MnNb2Ta (Immm, #71) by DFT-r2SCAN (remark: without LO-TO splitting) => highest Γ-point phonon frequency 276 cm⁻¹
Ba2BiLaO6 (C2/m, #12) by DFT-r2SCAN (remark: without LO-TO splitting) => highest Γ-point phonon frequency 647 cm⁻¹
ordered Mg0.4Zn0.6O (I-4m2, #119), (001) plane strained biaxially by -3% by DFT-PBEsol (remark: without LO-TO splitting) => highest Γ-point phonon frequency 644 cm⁻¹
AgNb2Ru (P4/mmm, #123) by DFT-HSE06 (remark: without LO-TO splitting) => highest Γ-point phonon frequency 253 cm⁻¹
chromium diboride (CrB2) (R-3m, #166), fixed MoB2 cell by DFT-PBEsol (remark: without LO-TO splitting) => highest Γ-point phonon frequency 897 cm⁻¹
FeNi2RuY4 (I4/mmm, #139) by PET-OMat-S (machine-learned potential) (remark: without LO-TO splitting) => highest Γ-point phonon frequency 191 cm⁻¹
CrMoV2 (F-43m, #216), (001) plane strained biaxially by +3% by DFT-PBEsol (remark: without LO-TO splitting) => highest Γ-point phonon frequency 296 cm⁻¹
europium oxide chloride (EuOCl) (R-3m, #166) by DFT-r2SCAN (remark: without LO-TO splitting) => highest Γ-point phonon frequency 440 cm⁻¹
Ag2CuSn (P4/mmm, #123) by DFT-HSE06 (remark: without LO-TO splitting) => highest Γ-point phonon frequency 154 cm⁻¹
AsBi2N (P4/mmm, #123) by DFT-r2SCAN (remark: without LO-TO splitting) => highest Γ-point phonon frequency 132 cm⁻¹
defect chalcopyrite manganese selenogallate, -3.6% biaxial strain parallel to (001), zero out-of-plane strain by DFT-PBEsol (remark: without LO-TO splitting) => highest Γ-point phonon frequency 266 cm⁻¹; vs measured: unstrained MnGa2Se4 (I-4): highest zone-centre phonon 255.3 cm⁻¹ (single crystal, 295 K, polarised Raman)
CaYIrRh3 (R3m) by DFT-HSE06 (remark: without LO-TO splitting) => highest Γ-point phonon frequency 253 cm⁻¹
AsSeCl (P3m1), at 2 GPa by r2SCAN+D3(BJ) (remark: without LO-TO splitting) => highest Γ-point phonon frequency 288 cm⁻¹
pyrite-type SnO2 (Pa-3), +0.5% uniaxial strain along [111] by DFT-HSE06 (remark: without LO-TO splitting) => highest Γ-point phonon frequency 668 cm⁻¹; vs measured: unstrained SnO2 (rutile, P42/mnm): highest zone-centre phonon 777 cm⁻¹ (single crystal, B2g mode)
YTi2Mn3 (P4/mmm) by DFT-PBEsol (remark: without LO-TO splitting) => highest Γ-point phonon frequency 248 cm⁻¹
dibarium germanate (Ba2GeO4) (I4/mmm, #139), +2% uniaxial strain parallel to [001] by MACE-MPA-0 (machine-learned potential) (remark: without LO-TO splitting) => highest Γ-point phonon frequency 485 cm⁻¹